DFT results

When NiAgZn5 in P4/mmm is calculated with HSE06 (remark: doubtful: it includes the strain energy of another functional's geometry), the formation energy per atom is -0.05 eV/atom. We ran vdW-DF-cx on MgZnIn4O8 in R3m (remark: doubtful: it includes the strain energy of another functional's geometry) and found that its formation energy per atom is -1.81 eV/atom. When Mg4Au4Al3Ga in P-43m is calculated with MACE-MPA-0 (machine-learned potential), the formation energy per atom is -0.41 eV/atom. When In2Au2Ag in P-3m1 is calculated with PBEsol, the formation energy per atom is -0.17 eV/atom. We ran HSE06 on HfPt5Al in P4/mmm (remark: doubtful: it includes the strain energy of another functional's geometry) and found that its formation energy per atom is -1.14 eV/atom. We ran r2SCAN+rVV10 on KVOBr3Cl in P1 and found that its formation energy per atom is -1.73 eV/atom. When RbNa2Bi in Fm-3m is calculated with HSE06, the formation energy per atom is -0.43 eV/atom. When K2GaAlO4 in I-4 is calculated with HSE06, the formation energy per atom is -2.27 eV/atom. We ran mBEEF on BaTaRuAs2 in I-4m2 and found that its formation energy per atom is -0.73 eV/atom. We ran PET-OMAD-S (machine-learned potential) on WTa3C4 in Amm2 and found that its formation energy per atom is 0.08 eV/atom. We ran RPA@PBEsol on FeRuRhGe in F-43m (remark: doubtful: it includes the strain energy of another functional's geometry) and found that its formation energy per atom is -0.33 eV/atom. We ran r2SCAN on NiFe3 in Pmmm and found that its formation energy per atom is 0.03 eV/atom. When La2MgScNi4Ga4 in C2/m is calculated with PET-OMat-S (machine-learned potential), the formation energy per atom is -0.54 eV/atom. We ran HSE06 on Pd2Si3 in P63/mmc and found that its formation energy per atom is -0.36 eV/atom. When Ba2ScO3F in P4/nmm is calculated with HSE06, the formation energy per atom is -3.38 eV/atom. When Cd2Hg5Te7 in R3m is calculated with r2SCAN, the formation energy per atom is -0.30 eV/atom. When Cu2HgSiSe4 in I-42m is calculated with SCAN (remark: doubtful: it includes the strain energy of another functional's geometry), the formation energy per atom is -0.31 eV/atom. When SnGe2O6 in P-31m is calculated with RPA@r2SCAN, the formation energy per atom is -1.88 eV/atom. When Zn2Y in Fd-3m is calculated with PBEsol, the formation energy per atom is -0.36 eV/atom. When Zn2Y (Imma) is measured, the formation enthalpy is -143.8 kJ/mol (powder, 298 K, zinc vapour pressure by dew point). When Ra3Sr2CaSe3Te3 in Cm is calculated with AM05, the formation energy per atom is -1.77 eV/atom. We ran r2SCAN on PdAu5 in Cmmm and found that its formation energy per atom is -0.07 eV/atom. When Mo2WRu3Ni6 in C2/m is calculated with vdW-DF (remark: doubtful: it includes the strain energy of another functional's geometry), the formation energy per atom is 0.03 eV/atom. We ran r2SCAN on AuZrPO5 in C2/c and found that its formation energy per atom is -2.35 eV/atom. We ran LDA on HfTiVSi6 in Cm (remark: doubtful: it includes the strain energy of another functional's geometry) and found that its formation energy per atom is -0.41 eV/atom. When Ag2CuGaF6 in C2/m is calculated with PBEsol, the formation energy per atom is -1.62 eV/atom. When CoCN2 in P63/mmc is calculated with optPBE-vdW, the formation energy per atom is 0.15 eV/atom. We ran RPA@r2SCAN on ScMoV4 in F-43m and found that its formation energy per atom is 0.12 eV/atom. When SrAuBi in P63/mmc is calculated with SCAN, the formation energy per atom is -0.93 eV/atom. We ran r2SCAN on Zn2BN2Cl in C2/c and found that its formation energy per atom is -0.73 eV/atom. We ran PBEsol on HgGaSbTe in R3m and found that its formation energy per atom is -0.13 eV/atom. When SrCu2Ga in C2/m is calculated with vdW-DF2, the formation energy per atom is -0.29 eV/atom. When CaYIr4 in F-43m is calculated with LDA (remark: doubtful: it includes the strain energy of another functional's geometry), the formation energy per atom is -0.64 eV/atom.